{"formula": "AlKS2", "sg": "I-42d, tetragonal", "xc": "PET-OMAD-S+D3(BJ) (machine-learned potential)", "ΔH_f [eV/atom]": -1.4}
{"formula": "AlIr", "sg": "Pm, monoclinic", "case": "lattice fixed to that of AgAl", "xc": "LDA", "remark": "doubtful: the average over energy may be far from the value at the Fermi level itself, and can even change the other way", "DOS within ~0.2 eV of E_F [states/eV per atom]": 0.400}
{"formula": "Si3Sn", "sg": "P-3m1, trigonal", "case": "under 3 GPa pressure", "xc": "r²SCAN", "remark": "doubtful: the gap is so narrow that the bands may be crossed or inverted", "calculated E_g (direct) [eV]": 0.361}
{"formula": "AuCIrY2", "sg": "P4/mmm, tetragonal", "xc": "HSE", "mean atomic volume [Å³ per atom]": 19}
{"formula": "GaO4ScZn", "sg": "R3m, rhombohedral", "case": "(0001) biaxial strain, ε_∥ = +1.5%, ε_⊥ = 0", "xc": "MS-PBEl", "E_strained − E_unstrained [meV/atom]": 5.446, "avg. in-plane stress (+ = tension) [GPa]": 5.397}
{"formula": "GaInSSe", "sg": "Cm, monoclinic", "xc": "r²SCAN+D3(BJ)", "mean atomic volume [Å³ per atom]": 24}
{"formula": "Mo2NbV", "sg": "F-43m, cubic", "xc": "LDA (VWN)", "DOS within ~0.2 eV of E_F [states/eV per atom]": 0.735, "⟨v_F⟩ [10⁵ m/s]": 6.306}
{"formula": "V4Co4Si3Ge", "sg": "P-43m", "xc": "GGA-PBEsol", "bulk elastic modulus [GPa]": 206}
{"formula": "GaLa4Mg3", "sg": "R-3m, rhombohedral", "case": "[1-100] axis strained uniaxially by -1.5%", "xc": "HSEsol", "DOS within ~0.2 eV of E_F [states/eV per atom]": 0.836, "E_strained − E_unstrained [meV/atom]": 1.379, "stress along the uniaxial loading direction (positive for tension) [GPa]": -1.012}
{"formula": "As2Ge2NbZr", "sg": "P4mm, tetragonal", "xc": "HSE", "stiffness matrix element C33 [GPa]": 301.9, "stiffness matrix element C44 [GPa]": 21.05, "Poisson's ratio (Hill)": 0.318, "v_L (polycrystal) [km/s]": 5.339, "v_t (polycrystal) [km/s]": 2.761, "Debye characteristic temperature from elastic data [K]": 353.3}
{"formula": "beta-PbO2", "sg": "P42/mnm", "case": "-1.2% biaxial strain in the (100) plane", "xc": "PET-OMAD-S (machine-learned potential)", "mean atomic volume [Å³ per atom]": 14, "measured": "unstrained PbO2 (P42/mnm): volume 13.88 Å³/atom (diffraction)"}
{"formula": "GeSiSn2", "sg": "C2, monoclinic", "xc": "GFN1-xTB (tight binding)", "Debye characteristic temperature from elastic data [K]": 246.2}
{"formula": "Au3GaLa2", "sg": "Pmm2, orthorhombic", "case": "lattice fixed to that of Sr2Au3Ga", "xc": "r²SCAN", "minimum optical phonon frequency ω_min at the Γ point (imaginary modes negative) [cm⁻¹]": 44.60}
{"formula": "Ba2LaTaO6", "sg": "R-3", "case": "+2.4% uniaxial strain along [1-100], other dimensions held", "xc": "GGA-PBEsol", "remark": "without LO-TO splitting", "highest phonon wavenumber at q = 0 (without LO–TO splitting) [cm⁻¹]": 750}
{"formula": "half-Heusler PdSbY", "xc": "PET-MAD-S 1.6+D3(BJ) (machine-learned potential)", "mean atomic volume [Å³ per atom]": 23}
{"formula": "Cd2La2CuAgP4", "sg": "Cm", "case": "on the lattice of Mg2La2CuAgP4", "xc": "HSE", "calculated bandgap energy [eV]": 0.8}
{"formula": "Au2Ge2ScY", "sg": "P3m1, trigonal", "xc": "HSE", "modulus of rigidity (Hill average) [GPa]": 56.69, "Young's modulus E in the Hill approximation [GPa]": 144.4, "stiffness matrix element C11 [GPa]": 202.2, "stiffness matrix element C12 [GPa]": 102.9, "stiffness matrix element C13 [GPa]": 56.37, "stiffness matrix element C33 [GPa]": 149.8}
{"formula": "AsBO3Sr3", "sg": "P63/mmc, hexagonal", "xc": "SOGGA", "calculated E_g (direct) [eV]": 2.040}
{"formula": "AlBGa3Sb5", "sg": "Imm2, orthorhombic", "xc": "rev-vdW-DF2", "ΔH_f [eV/atom]": 0.1}
{"formula": "Cd3Sc3As3Se2S", "sg": "Cm", "xc": "r²SCAN", "total (electronic + ionic) dielectric constant": 11}
{"formula": "GeSi7", "sg": "Pmm2, orthorhombic", "case": "+3% [001] uniaxial strain, lateral dimensions fixed", "xc": "HSE", "calculated E_g (direct) [eV]": 1.421}
{"formula": "Ba2H2Se", "sg": "I4/mmm, tetragonal", "xc": "PET-OMAD-S (machine-learned potential)", "ΔH_f [eV/atom]": -1.1}
{"formula": "Ge2Si4Ti2W", "sg": "C222, orthorhombic", "xc": "r²SCAN+SOC", "DOS within ~0.2 eV of E_F [states/eV per atom]": 0.270}
{"formula": "Hf2O8SiSn", "sg": "I-4m2, tetragonal", "xc": "r²SCAN", "remark": "doubtful", "hole effective mass (harmonic mean over directions) [m₀]": 3.716}